Calculations on orthorhombic InAl2N3 (Cmc21, #36) with Boltzmann equation in the hybrid HSE06 yield a proportion of lattice thermal conductivity due to interband phonon tunnelling at 300 K (Boltzmann transport, HSE06) of 0.29 %, an anisotropy factor κ_lat(max)/κ_lat(min) at T = 300 K from the BTE with the HSE06 hybrid functional of 1.04, a lattice thermal conductivity along the least conductive direction at 300 K (BTE, HSE06) of 65.69 W/(m K), a mode-averaged phonon linewidth normalized by frequency at 300 K with the HSE06 hybrid functional of 0.4 % and an average lattice thermal conductivity at 300 K from the Boltzmann transport equation (HSE06) of 67.41 W/(m K).

Calculations on Na3NbO4 (C2/m) with Boltzmann equation in the hybrid HSE06 yield a proportion of lattice thermal conductivity due to interband phonon tunnelling at 300 K (Boltzmann transport, HSE06) of 37.07 %, an anisotropy factor κ_lat(max)/κ_lat(min) at T = 300 K from the BTE with the HSE06 hybrid functional of 1.35, a lattice thermal conductivity along the least conductive direction at 300 K (BTE, HSE06) of 1.36 W/(m K), a phonon ⟨Γ/ω⟩ at 300 K (HSE06, BTE) of 5.06 % and an average lattice thermal conductivity at 300 K (HSE06) of 1.6 W/(m K).

With Boltzmann equation in the hybrid HSE06, we obtain for orthorhombic Na3AlP2 (Ibam, #72) a proportion of lattice thermal conductivity due to interband phonon tunnelling at 300 K (Boltzmann transport, HSE06) of 25.57 %, an anisotropy factor κ_lat(max)/κ_lat(min) at T = 300 K from the BTE with the HSE06 hybrid functional of 1.58, a lattice thermal conductivity along the least conductive direction at 300 K (BTE, HSE06) of 1.11 W/(m K), a phonon ⟨Γ/ω⟩ at 300 K (HSE06, BTE) of 6.48 % and an average lattice thermal conductivity at 300 K (HSE06) of 1.37 W/(m K).

Calculations on spinel zinc gallium oxide with Boltzmann equation in the hybrid HSE06 yield a proportion of lattice thermal conductivity due to interband phonon tunnelling at 300 K (Boltzmann transport, HSE06) of 3.15 %, an anisotropy factor κ_lat(max)/κ_lat(min) at T = 300 K from the BTE with the HSE06 hybrid functional of 1.00, a lattice thermal conductivity along the least conductive direction at 300 K (BTE, HSE06) of 23.32 W/(m K), a phonon ⟨Γ/ω⟩ at 300 K (HSE06, BTE) of 1.59 % and an average lattice thermal conductivity at 300 K (HSE06) of 23.32 W/(m K). Experimentally, it has a thermal conductivity of 22.13 W/(m K) (spinel, single crystal, 298 K).

Calculations on tetragonal Cd2SnSiP4 (I-4, #82) with Boltzmann equation in the hybrid HSE06 yield a proportion of lattice thermal conductivity due to interband phonon tunnelling at 300 K (Boltzmann transport, HSE06) of 0.41 %, an anisotropy factor κ_lat(max)/κ_lat(min) at T = 300 K from the BTE with the HSE06 hybrid functional of 1.09, a lattice thermal conductivity along the least conductive direction at 300 K (BTE, HSE06) of 12.42 W/(m K), a phonon ⟨Γ/ω⟩ at 300 K (HSE06, BTE) of 0.95 % and an average lattice thermal conductivity at 300 K (HSE06) of 13.2 W/(m K).

With Boltzmann equation in the hybrid HSE06, we obtain for orthorhombic calcium scandium oxide (Pnma, #62) a proportion of lattice thermal conductivity due to interband phonon tunnelling at 300 K (Boltzmann transport, HSE06) of 10.29 %, an anisotropy factor κ_lat(max)/κ_lat(min) at T = 300 K from the BTE with the HSE06 hybrid functional of 2.39, a lattice thermal conductivity along the least conductive direction at 300 K (BTE, HSE06) of 4.64 W/(m K), a mode-averaged phonon linewidth normalized by frequency at 300 K with the HSE06 hybrid functional of 1.9 % and an average lattice thermal conductivity at 300 K (HSE06) of 6.8 W/(m K).

Calculations on orthorhombic CuNiMnO4 (Imma, #74) with Boltzmann equation in the hybrid HSE06 yield a proportion of lattice thermal conductivity due to interband phonon tunnelling at 300 K (Boltzmann transport, HSE06) of 9.53 % and a phonon ⟨Γ/ω⟩ at 300 K (HSE06, BTE) of 3.69 %.

With Boltzmann equation in the hybrid HSE06, we obtain for cubic TiV2O4 (Fd-3m, #227) a proportion of lattice thermal conductivity due to interband phonon tunnelling at 300 K (Boltzmann transport, HSE06) of 2.09 % and a phonon ⟨Γ/ω⟩ at 300 K (HSE06, BTE) of 0.94 %.

Calculations on defect chalcopyrite zinc indium telluride with Boltzmann equation in the hybrid HSE06 yield a proportion of lattice thermal conductivity due to interband phonon tunnelling at 300 K (Boltzmann transport, HSE06) of 1.24 %, an anisotropy factor κ_lat(max)/κ_lat(min) at T = 300 K from the BTE with the HSE06 hybrid functional of 1.12, a lattice thermal conductivity along the least conductive direction at 300 K (BTE, HSE06) of 3.48 W/(m K), a phonon ⟨Γ/ω⟩ at 300 K (HSE06, BTE) of 0.98 %, an average lattice thermal conductivity at 300 K from the Boltzmann transport equation (HSE06) of 3.62 W/(m K) and an average lattice thermal conductivity at 300 K for a grain size of 20 nm (HSE06) of 0.997 W/(m K). As measured, it has a thermal conductivity of 2.1 W/(m K) (300 K).

With Boltzmann equation in the hybrid HSE06, we obtain for tetragonal MgCd2ZnTe4 (I-4, #82) a proportion of lattice thermal conductivity due to interband phonon tunnelling at 300 K (Boltzmann transport, HSE06) of 1.30 %, an anisotropy factor κ_lat(max)/κ_lat(min) at T = 300 K from the BTE with the HSE06 hybrid functional of 1.04, a phonon thermal conductivity κ_ph at 300 K in the direction of poorest heat conduction, calculated with HSE06 of 5.24 W/(m K), a phonon ⟨Γ/ω⟩ at 300 K (HSE06, BTE) of 1.22 % and an average lattice thermal conductivity at 300 K from the Boltzmann transport equation (HSE06) of 5.38 W/(m K).

With Boltzmann equation in the hybrid HSE06, we obtain for monoclinic AgBSeS (Cc, #9) a proportion of lattice thermal conductivity due to interband phonon tunnelling at 300 K (Boltzmann transport, HSE06) of 11.37 %, an anisotropy factor κ_lat(max)/κ_lat(min) at T = 300 K from the BTE with the HSE06 hybrid functional of 1.25, a lattice thermal conductivity along the least conductive direction at 300 K (BTE, HSE06) of 1.37 W/(m K), a phonon ⟨Γ/ω⟩ at 300 K (HSE06, BTE) of 3.72 % and an average lattice thermal conductivity at 300 K (HSE06) of 1.48 W/(m K).

Calculations on trigonal BaCu2GeS4 (P3121, #152) with Boltzmann equation in the hybrid HSE06 yield a proportion of lattice thermal conductivity due to interband phonon tunnelling at 300 K (Boltzmann transport, HSE06) of 12.04 %, an anisotropy factor κ_lat(max)/κ_lat(min) at T = 300 K from the BTE with the HSE06 hybrid functional of 1.08, a lattice thermal conductivity along the least conductive direction at 300 K (BTE, HSE06) of 1.46 W/(m K), a phonon ⟨Γ/ω⟩ at 300 K (HSE06, BTE) of 5.13 % and an average lattice thermal conductivity at 300 K (HSE06) of 1.55 W/(m K).

Calculations on triclinic Li2MnV(PO4)2F2 (P-1, #2) with Boltzmann equation in the hybrid HSE06 yield a proportion of lattice thermal conductivity due to interband phonon tunnelling at 300 K (Boltzmann transport, HSE06) of 24.07 % and a mode-averaged phonon linewidth normalized by frequency at 300 K with the HSE06 hybrid functional of 6.8 %.

Calculations on rhombohedral CdGa10O16 (R3m, #160) with Boltzmann equation in the hybrid HSE06 yield a proportion of lattice thermal conductivity due to interband phonon tunnelling at 300 K (Boltzmann transport, HSE06) of 11.66 %, an anisotropy factor κ_lat(max)/κ_lat(min) at T = 300 K from the BTE with the HSE06 hybrid functional of 1.32, a lattice thermal conductivity along the least conductive direction at 300 K (BTE, HSE06) of 6.18 W/(m K), a phonon ⟨Γ/ω⟩ at 300 K (HSE06, BTE) of 2.21 % and an average lattice thermal conductivity at 300 K (HSE06) of 6.8 W/(m K).

With Boltzmann equation in the hybrid HSE06, we obtain for orthorhombic BaCaSi (Pnma, #62) a proportion of lattice thermal conductivity due to interband phonon tunnelling at 300 K (Boltzmann transport, HSE06) of 5.85 %, an anisotropy factor κ_lat(max)/κ_lat(min) at T = 300 K from the BTE with the HSE06 hybrid functional of 1.25, a lattice thermal conductivity along the least conductive direction at 300 K (BTE, HSE06) of 1.79 W/(m K), a mode-averaged phonon linewidth normalized by frequency at 300 K with the HSE06 hybrid functional of 2.0 % and an average lattice thermal conductivity at 300 K from the Boltzmann transport equation (HSE06) of 1.98 W/(m K).

Calculations on Mg3TeO6 (R-3) with Boltzmann equation in the hybrid HSE06 yield a proportion of lattice thermal conductivity due to interband phonon tunnelling at 300 K (Boltzmann transport, HSE06) of 8.33 %, an anisotropy factor κ_lat(max)/κ_lat(min) at T = 300 K from the BTE with the HSE06 hybrid functional of 1.01, a lattice thermal conductivity along the least conductive direction at 300 K (BTE, HSE06) of 7.44 W/(m K), a mode-averaged phonon linewidth normalized by frequency at 300 K with the HSE06 hybrid functional of 1.8 % and an average lattice thermal conductivity at 300 K from the Boltzmann transport equation (HSE06) of 7.46 W/(m K).

With Boltzmann equation in the hybrid HSE06, we obtain for chalcopyrite cadmium silicon diarsenide a proportion of lattice thermal conductivity due to interband phonon tunnelling at 300 K (Boltzmann transport, HSE06) of 1.00 %, an anisotropy factor κ_lat(max)/κ_lat(min) at T = 300 K from the BTE with the HSE06 hybrid functional of 1.11, a lattice thermal conductivity along the least conductive direction at 300 K (BTE, HSE06) of 7.84 W/(m K), a phonon ⟨Γ/ω⟩ at 300 K (HSE06, BTE) of 0.90 % and an average lattice thermal conductivity at 300 K (HSE06) of 8.4 W/(m K).

Calculations on orthorhombic Y2ZrO5 (Cmc21, #36) with Boltzmann equation in the hybrid HSE06 yield a proportion of lattice thermal conductivity due to interband phonon tunnelling at 300 K (Boltzmann transport, HSE06) of 4.40 %, an anisotropy factor κ_lat(max)/κ_lat(min) at T = 300 K from the BTE with the HSE06 hybrid functional of 1.38, a lattice thermal conductivity along the least conductive direction at 300 K (BTE, HSE06) of 7.71 W/(m K), a phonon ⟨Γ/ω⟩ at 300 K (HSE06, BTE) of 1.91 % and an average lattice thermal conductivity at 300 K (HSE06) of 9.6 W/(m K).

With Boltzmann equation in the hybrid HSE06, we obtain for monoclinic LaWBO6 (P21, #4) a proportion of lattice thermal conductivity due to interband phonon tunnelling at 300 K (Boltzmann transport, HSE06) of 14.44 %, an anisotropy factor κ_lat(max)/κ_lat(min) at T = 300 K from the BTE with the HSE06 hybrid functional of 2.89, a phonon thermal conductivity κ_ph at 300 K in the direction of poorest heat conduction, calculated with HSE06 of 1.44 W/(m K), a phonon ⟨Γ/ω⟩ at 300 K (HSE06, BTE) of 2.97 % and an average lattice thermal conductivity at 300 K from the Boltzmann transport equation (HSE06) of 2.45 W/(m K).

With Boltzmann equation in the hybrid HSE06, we obtain for cubic MgZn3Se4 (P-43m, #215) a proportion of lattice thermal conductivity due to interband phonon tunnelling at 300 K (Boltzmann transport, HSE06) of 2.00 %, an anisotropy factor κ_lat(max)/κ_lat(min) at T = 300 K from the BTE with the HSE06 hybrid functional of 1.00, a phonon thermal conductivity κ_ph at 300 K in the direction of poorest heat conduction, calculated with HSE06 of 13.0 W/(m K), a phonon ⟨Γ/ω⟩ at 300 K (HSE06, BTE) of 0.80 % and an average lattice thermal conductivity at 300 K from the Boltzmann transport equation (HSE06) of 13.05 W/(m K).

Calculations on monoclinic Cd2P3Cl (C2/c, #15) with Boltzmann equation in the hybrid HSE06 yield a proportion of lattice thermal conductivity due to interband phonon tunnelling at 300 K (Boltzmann transport, HSE06) of 4.29 %, an anisotropy factor κ_lat(max)/κ_lat(min) at T = 300 K from the BTE with the HSE06 hybrid functional of 1.70, a lattice thermal conductivity along the least conductive direction at 300 K (BTE, HSE06) of 1.82 W/(m K), a phonon ⟨Γ/ω⟩ at 300 K (HSE06, BTE) of 2.71 % and an average lattice thermal conductivity at 300 K (HSE06) of 2.39 W/(m K).

With Boltzmann equation in the hybrid HSE06, we obtain for cubic Mg3NiO4 (Pm-3m, #221) a proportion of lattice thermal conductivity due to interband phonon tunnelling at 300 K (Boltzmann transport, HSE06) of 1.71 % and a mode-averaged phonon linewidth normalized by frequency at 300 K with the HSE06 hybrid functional of 0.9 %.

Calculations on rhombohedral ZnIn2SnO6 (R3, #146) with Boltzmann equation in the hybrid HSE06 yield a proportion of lattice thermal conductivity due to interband phonon tunnelling at 300 K (Boltzmann transport, HSE06) of 5.16 %, an anisotropy factor κ_lat(max)/κ_lat(min) at T = 300 K from the BTE with the HSE06 hybrid functional of 1.09, a lattice thermal conductivity along the least conductive direction at 300 K (BTE, HSE06) of 5.94 W/(m K), a phonon ⟨Γ/ω⟩ at 300 K (HSE06, BTE) of 2.22 % and an average lattice thermal conductivity at 300 K (HSE06) of 6.31 W/(m K).

With Boltzmann equation in the hybrid HSE06, we obtain for orthorhombic PbAl4O7 (Pmn21, #31) a proportion of lattice thermal conductivity due to interband phonon tunnelling at 300 K (Boltzmann transport, HSE06) of 8.53 %, a phonon ⟨Γ/ω⟩ at 300 K (HSE06, BTE) of 1.43 % and an average lattice thermal conductivity at 300 K from the Boltzmann transport equation (HSE06) of 4.34 W/(m K).

With Boltzmann equation in the hybrid HSE06, we obtain for RbPt2Se3 (R-3m) a proportion of lattice thermal conductivity due to interband phonon tunnelling at 300 K (Boltzmann transport, HSE06) of 5.74 %, an anisotropy factor κ_lat(max)/κ_lat(min) at T = 300 K from the BTE with the HSE06 hybrid functional of 8.46, a lattice thermal conductivity along the least conductive direction at 300 K (BTE, HSE06) of 0.35 W/(m K), a phonon ⟨Γ/ω⟩ at 300 K (HSE06, BTE) of 1.16 % and an average lattice thermal conductivity at 300 K (HSE06) of 2.11 W/(m K).

Calculations on ZnTa2O6 (Pbcn) with Boltzmann equation in the hybrid HSE06 yield a proportion of lattice thermal conductivity due to interband phonon tunnelling at 300 K (Boltzmann transport, HSE06) of 20.05 %, an anisotropy factor κ_lat(max)/κ_lat(min) at T = 300 K from the BTE with the HSE06 hybrid functional of 1.65, a phonon thermal conductivity κ_ph at 300 K in the direction of poorest heat conduction, calculated with HSE06 of 2.36 W/(m K), a phonon ⟨Γ/ω⟩ at 300 K (HSE06, BTE) of 2.94 % and an average lattice thermal conductivity at 300 K from the Boltzmann transport equation (HSE06) of 3.12 W/(m K).

Calculations on 8H-zinc(II) sulfide with Boltzmann equation in the hybrid HSE06 yield a proportion of lattice thermal conductivity due to interband phonon tunnelling at 300 K (Boltzmann transport, HSE06) of 1.35 %, an anisotropy factor κ_lat(max)/κ_lat(min) at T = 300 K from the BTE with the HSE06 hybrid functional of 1.35, a lattice thermal conductivity along the least conductive direction at 300 K (BTE, HSE06) of 23.27 W/(m K), a phonon ⟨Γ/ω⟩ at 300 K (HSE06, BTE) of 1.93 %, an average lattice thermal conductivity at 300 K from the Boltzmann transport equation (HSE06) of 28.72 W/(m K) and an average lattice thermal conductivity at 300 K for a grain size of 20 nm (HSE06) of 3.77 W/(m K). In experiments on ZnS (sphalerite, F-43m), the thermal conductivity is 26.6 W/(m K).

With Boltzmann equation in the hybrid HSE06, we obtain for orthorhombic CuMgO2 (Cmme, #67) a proportion of lattice thermal conductivity due to interband phonon tunnelling at 300 K (Boltzmann transport, HSE06) of 2.36 % and a phonon ⟨Γ/ω⟩ at 300 K (HSE06, BTE) of 1.53 %.

Calculations on monoclinic Mg2Te3O8 (C2/c, #15) with Boltzmann equation in the hybrid HSE06 yield a proportion of lattice thermal conductivity due to interband phonon tunnelling at 300 K (Boltzmann transport, HSE06) of 15.54 %, an anisotropy factor κ_lat(max)/κ_lat(min) at T = 300 K from the BTE with the HSE06 hybrid functional of 1.46, a lattice thermal conductivity along the least conductive direction at 300 K (BTE, HSE06) of 2.32 W/(m K), a phonon ⟨Γ/ω⟩ at 300 K (HSE06, BTE) of 2.69 %, an average lattice thermal conductivity at 300 K from the Boltzmann transport equation (HSE06) of 2.75 W/(m K) and an average lattice thermal conductivity at 300 K for a grain size of 20 nm (HSE06) of 1.54 W/(m K).

Calculations on SnSiO4 (I-4) with Boltzmann equation in the hybrid HSE06 yield a proportion of lattice thermal conductivity due to interband phonon tunnelling at 300 K (Boltzmann transport, HSE06) of 6.70 %, an anisotropy factor κ_lat(max)/κ_lat(min) at T = 300 K from the BTE with the HSE06 hybrid functional of 1.43, a lattice thermal conductivity along the least conductive direction at 300 K (BTE, HSE06) of 2.04 W/(m K), a phonon ⟨Γ/ω⟩ at 300 K (HSE06, BTE) of 3.86 % and an average lattice thermal conductivity at 300 K (HSE06) of 2.63 W/(m K).

With Boltzmann equation in the hybrid HSE06, we obtain for chalcopyrite cadmium tin diphosphide (I-42d, #122) a proportion of lattice thermal conductivity due to interband phonon tunnelling at 300 K (Boltzmann transport, HSE06) of 1.00 %, an anisotropy factor κ_lat(max)/κ_lat(min) at T = 300 K from the BTE with the HSE06 hybrid functional of 1.06, a lattice thermal conductivity along the least conductive direction at 300 K (BTE, HSE06) of 19.20 W/(m K), a phonon ⟨Γ/ω⟩ at 300 K (HSE06, BTE) of 0.50 % and an average lattice thermal conductivity at 300 K (HSE06) of 19.6 W/(m K). In the lab, it shows a thermal conductivity of 14 W/(m K) (chalcopyrite, 300 K).

With Boltzmann equation in the hybrid HSE06, we obtain for monoclinic Ga2V3O8 (C2/c, #15) a proportion of lattice thermal conductivity due to interband phonon tunnelling at 300 K (Boltzmann transport, HSE06) of 2.12 % and a mode-averaged phonon linewidth normalized by frequency at 300 K with the HSE06 hybrid functional of 1.0 %.